DFT results

| compound | space group | method | result | measured |
|---|---|---|---|---|
| Mo2O4(P2O7) | Pnma | r2SCAN meta-GGA | phonon cutoff frequency 1310 cm⁻¹; zone-center wavenumber νLO of the highest longitudinal mode 1310 cm⁻¹ | - |
| D03 Ta3W | Fm-3m | r2SCAN meta-GGA | phonon cutoff frequency 183 cm⁻¹; first moment of the normalized phonon density of states 132 cm⁻¹; Debye temperature from the mean lattice vibrational frequency 254 K; width of the largest phonon bandgap 0 cm⁻¹; E_ZPE 24.6 meV/atom; constant-volume specific heat capacity at 298 K 0.132 J g⁻¹ K⁻¹ | - |
| NH4Co(HCO2)Cl2 | C2/c | r²SCAN+U+rVV10 | phonon cutoff frequency 3431 cm⁻¹; zone-center wavenumber νLO of the highest longitudinal mode 3431 cm⁻¹; first moment of the normalized phonon density of states 961 cm⁻¹; Debye temperature from the mean lattice vibrational frequency 1843 K; width of the largest phonon bandgap 1291 cm⁻¹; E_ZPE 178.7 meV/atom | - |
| GaGeMoO6 | P4_2nm | r²SCAN+U | phonon cutoff frequency 841 cm⁻¹; first moment of the normalized phonon density of states 413 cm⁻¹; Debye temperature from the mean lattice vibrational frequency 793 K; width of the largest phonon bandgap 0 cm⁻¹; E_ZPE 76.9 meV/atom; constant-volume specific heat capacity at 298 K 0.480 J g⁻¹ K⁻¹ | - |
| TmRh3C | Pm-3m | r2SCAN meta-GGA | phonon cutoff frequency 642 cm⁻¹; first moment of the normalized phonon density of states 204 cm⁻¹; Debye temperature from the mean lattice vibrational frequency 392 K; width of the largest phonon bandgap 10 cm⁻¹; E_ZPE 38.0 meV/atom; constant-volume specific heat capacity at 298 K 0.229 J g⁻¹ K⁻¹ | - |
| CsAgTeS3 | P21/c | r²SCAN+rVV10 | phonon cutoff frequency 372 cm⁻¹; zone-center wavenumber νLO of the highest longitudinal mode 372 cm⁻¹; first moment of the normalized phonon density of states 147 cm⁻¹; Debye temperature from the mean lattice vibrational frequency 283 K; width of the largest phonon bandgap 78 cm⁻¹; E_ZPE 27.4 meV/atom | - |
| C16 Zr2Fe | - | r2SCAN meta-GGA | phonon cutoff frequency 203 cm⁻¹; first moment of the normalized phonon density of states 137 cm⁻¹; Debye temperature from the mean lattice vibrational frequency 264 K; width of the largest phonon bandgap 0 cm⁻¹; E_ZPE 25.6 meV/atom; constant-volume specific heat capacity at 298 K 0.302 J g⁻¹ K⁻¹ | Debye temperature = 261 K (polycrystal, calorimetric, relaxation calorimetry) |
| MgTe | F-43m | r²SCAN+rVV10 | phonon cutoff frequency 292 cm⁻¹; zone-center wavenumber νLO of the highest longitudinal mode 292 cm⁻¹; first moment of the normalized phonon density of states 160 cm⁻¹; Debye temperature from the mean lattice vibrational frequency 307 K; width of the largest phonon bandgap 109 cm⁻¹; E_ZPE 29.8 meV/atom | MgTe (phase not stated): zone-centre LO phonon = 292 cm⁻¹ (300 K, Raman spectroscopy) |
| Nb3Te2 | I4/mmm | r²SCAN+rVV10 | phonon cutoff frequency 270 cm⁻¹; first moment of the normalized phonon density of states 150 cm⁻¹; Debye temperature from the mean lattice vibrational frequency 287 K; width of the largest phonon bandgap 26 cm⁻¹; E_ZPE 27.8 meV/atom; constant-volume specific heat capacity at 298 K 0.223 J g⁻¹ K⁻¹ | - |
| Rb2Hg3Se4 | Ibam | r²SCAN+rVV10 | phonon cutoff frequency 246 cm⁻¹; zone-center wavenumber νLO of the highest longitudinal mode 246 cm⁻¹; first moment of the normalized phonon density of states 90 cm⁻¹; Debye temperature from the mean lattice vibrational frequency 173 K; width of the largest phonon bandgap 37 cm⁻¹; E_ZPE 16.8 meV/atom | - |
| ordered Mg0.5Zn0.5O | R-3m | r2SCAN meta-GGA | phonon cutoff frequency 657 cm⁻¹; zone-center wavenumber νLO of the highest longitudinal mode 657 cm⁻¹; first moment of the normalized phonon density of states 335 cm⁻¹; Debye temperature from the mean lattice vibrational frequency 643 K; width of the largest phonon bandgap 0 cm⁻¹; E_ZPE 62.3 meV/atom | - |
| C16H6O10Ti2 | I4122 | r²SCAN+rVV10 | phonon cutoff frequency 3209 cm⁻¹; first moment of the normalized phonon density of states 888 cm⁻¹; Debye temperature from the mean lattice vibrational frequency 1703 K; width of the largest phonon bandgap 1537 cm⁻¹; E_ZPE 165.1 meV/atom; constant-volume specific heat capacity at 298 K 0.840 J g⁻¹ K⁻¹ | - |
| Ca2Bi2Se5 | P-3m1 | r²SCAN+rVV10 | phonon cutoff frequency 264 cm⁻¹; zone-center wavenumber νLO of the highest longitudinal mode 264 cm⁻¹; first moment of the normalized phonon density of states 126 cm⁻¹; Debye temperature from the mean lattice vibrational frequency 242 K; width of the largest phonon bandgap 0 cm⁻¹; E_ZPE 23.4 meV/atom | - |
| perovskite ErCrO3 | - | r²SCAN+U | phonon cutoff frequency 710 cm⁻¹; first moment of the normalized phonon density of states 368 cm⁻¹; Debye temperature from the mean lattice vibrational frequency 706 K; width of the largest phonon bandgap 80 cm⁻¹; E_ZPE 68.4 meV/atom; constant-volume specific heat capacity at 298 K 0.352 J g⁻¹ K⁻¹ | - |
| BaAg2SiTe2Se2 | C2 | r²SCAN+rVV10 | phonon cutoff frequency 421 cm⁻¹; zone-center wavenumber νLO of the highest longitudinal mode 421 cm⁻¹; first moment of the normalized phonon density of states 127 cm⁻¹; Debye temperature from the mean lattice vibrational frequency 244 K; width of the largest phonon bandgap 157 cm⁻¹; E_ZPE 23.7 meV/atom | - |
| Ba2MgBi2 | Cmc21 | r²SCAN+rVV10 | phonon cutoff frequency 236 cm⁻¹; zone-center wavenumber νLO of the highest longitudinal mode 229 cm⁻¹; first moment of the normalized phonon density of states 97 cm⁻¹; Debye temperature from the mean lattice vibrational frequency 185 K; width of the largest phonon bandgap 25 cm⁻¹; E_ZPE 18.0 meV/atom | - |
| LaZrF7 | P2_1 | r2SCAN meta-GGA | phonon cutoff frequency 622 cm⁻¹; zone-center wavenumber νLO of the highest longitudinal mode 622 cm⁻¹; first moment of the normalized phonon density of states 243 cm⁻¹; Debye temperature from the mean lattice vibrational frequency 465 K; width of the largest phonon bandgap 64 cm⁻¹; E_ZPE 45.1 meV/atom | - |
| KLaSiS4 | P21 | r²SCAN+rVV10 | phonon cutoff frequency 595 cm⁻¹; zone-center wavenumber νLO of the highest longitudinal mode 594 cm⁻¹; first moment of the normalized phonon density of states 221 cm⁻¹; Debye temperature from the mean lattice vibrational frequency 423 K; width of the largest phonon bandgap 105 cm⁻¹; E_ZPE 41.0 meV/atom | - |
| LiErS2 | R-3m | r2SCAN meta-GGA | phonon cutoff frequency 366 cm⁻¹; zone-center wavenumber νLO of the highest longitudinal mode 365 cm⁻¹; first moment of the normalized phonon density of states 193 cm⁻¹; Debye temperature from the mean lattice vibrational frequency 370 K; width of the largest phonon bandgap 0 cm⁻¹; E_ZPE 35.9 meV/atom | - |
| SnN2 | Pa-3 | r2SCAN meta-GGA | phonon cutoff frequency 880 cm⁻¹; first moment of the normalized phonon density of states 450 cm⁻¹; Debye temperature from the mean lattice vibrational frequency 862 K; width of the largest phonon bandgap 218 cm⁻¹; E_ZPE 83.6 meV/atom; constant-volume specific heat capacity at 298 K 0.344 J g⁻¹ K⁻¹ | - |
| Cs4Mn3Cl10 | I4/mmm | r²SCAN+U+rVV10 | phonon cutoff frequency 283 cm⁻¹; zone-center wavenumber νLO of the highest longitudinal mode 265 cm⁻¹; first moment of the normalized phonon density of states 125 cm⁻¹; Debye temperature from the mean lattice vibrational frequency 240 K; width of the largest phonon bandgap 0 cm⁻¹; E_ZPE 23.3 meV/atom | - |
| Al2Si2O7 | C2/c | r2SCAN meta-GGA | phonon cutoff frequency 1182 cm⁻¹; zone-center wavenumber νLO of the highest longitudinal mode 1182 cm⁻¹; first moment of the normalized phonon density of states 539 cm⁻¹; Debye temperature from the mean lattice vibrational frequency 1034 K; width of the largest phonon bandgap 48 cm⁻¹; E_ZPE 100.2 meV/atom | - |
| ZnCr5Se8 | F-43m | r2SCAN meta-GGA | phonon cutoff frequency 282 cm⁻¹; first moment of the normalized phonon density of states 171 cm⁻¹; Debye temperature from the mean lattice vibrational frequency 328 K; width of the largest phonon bandgap 17 cm⁻¹; E_ZPE 31.8 meV/atom; constant-volume specific heat capacity at 298 K 0.342 J g⁻¹ K⁻¹ | - |
| FeTh2S5 | C2/c | r2SCAN meta-GGA | phonon cutoff frequency 348 cm⁻¹; zone-center wavenumber νLO of the highest longitudinal mode 344 cm⁻¹; first moment of the normalized phonon density of states 184 cm⁻¹; Debye temperature from the mean lattice vibrational frequency 353 K; width of the largest phonon bandgap 0 cm⁻¹; E_ZPE 34.2 meV/atom | - |